CdSnGeZnO₄ (Pm, #6), sheared by +1.5% between the [010] and [001] axes by PBEsol => lowest optical phonon at the zone centre (negative if imaginary) 62.26 cm⁻¹
TiAgF₆ (P1̄, #2) by HISS => calculated band gap 3.9 eV
BaCuAs2 (Cmcm) by TM => density of states within about 0.2 eV of the Fermi level 0.328 states/eV per atom
B4PAsSb2 (Amm2) by WC => hole mass (harmonic mean over directions) 0.232 m_e
LaZnAs (P6₃/mmc, #194) by r2SCAN+D3(BJ) => density of states within about 0.2 eV of the Fermi level 0.291 states/eV per atom
HfNiRhIn (F-43m) by r²SCAN => density of states within about 0.2 eV of the Fermi level 0.634 states/eV per atom, mean Fermi velocity 4.416 10⁵ m/s, Drude plasma energy (mean over directions) 4.730 eV, resistivity times mean free path, ρλ (mean over directions) 10.56 10⁻¹⁶ Ω m²
CaGeN (P4/nmm), +2% uniaxial strain along [001] by HISS => lowest optical phonon at the zone centre (negative if imaginary) 134.8 cm⁻¹
PdP₂O₆ (Pmna, #53), under uniaxial strain of -1.5% in the [100] direction by r²SCAN => lowest optical phonon at the zone centre (negative if imaginary) 34.36 cm⁻¹
NiZrF6 (Fm-3m) by r²SCAN (remark: without LO-TO splitting) => highest zone-center phonon 669 cm⁻¹
LaY₂F₃At₆ (Cm, #8) by HSE06+D3(BJ) => calculated band gap 2.8 eV
Mn3Pt (Pm-3m), +1% biaxial strain in the (110) plane by PBEsol (remark: doubtful) => density of states within about 0.2 eV of the Fermi level 0.605 states/eV per atom, mean Fermi velocity 3.814 10⁵ m/s, spin polarisation near the Fermi level -16.11 %, largest spin moment on one atom 2.596 μB, energy relative to the unstrained cell -133.5 meV/atom, mean in-plane stress, positive in tension -3.607 GPa; vs observed: Mn3Pt (Pm-3m): ordered moment 3 μB (for Mn, give or take 0.3, at 77 K, by neutron diffraction, on a powder)
ScCu4Al (F-43m) by r²SCAN => density of states within about 0.2 eV of the Fermi level 0.146 states/eV per atom
BeGeN₂ (I4̄2d, #122) by MACE-MPA-0 (machine-learned potential) => bulk modulus 198 GPa
BaSr₂Al₃Sn₃H₃ (R3, #146) by PBEsol => volume 22 Å³ per atom
SrAl2O4 (Pnma), at 10 GPa by PBEsol => lowest optical phonon at the zone centre (negative if imaginary) 112.7 cm⁻¹, mean electronic relative permittivity 3.669, long-wavelength refractive index (mean over directions) 1.915; vs observed: SrAl2O4 (P21) at ambient pressure: refractive index 1.663 (at 589 nm, greatest principal value)
manganese monotelluride (MnTe) (Cmc2₁, #36), under uniaxial strain of +0.8% in the [100] direction by PBEsol => lattice constant a 4.415 Å, lattice constant b 7.347 Å, lattice constant c 7.163 Å, density 5.218 g/cm³, mean distance to the nearest neighbour 2.655 Å, shortest distance from Te to its first shell of neighbours 2.655 Å; vs observed: unstrained MnTe (hexagonal, P63/mmc): density 6 g/cm³ (298 K)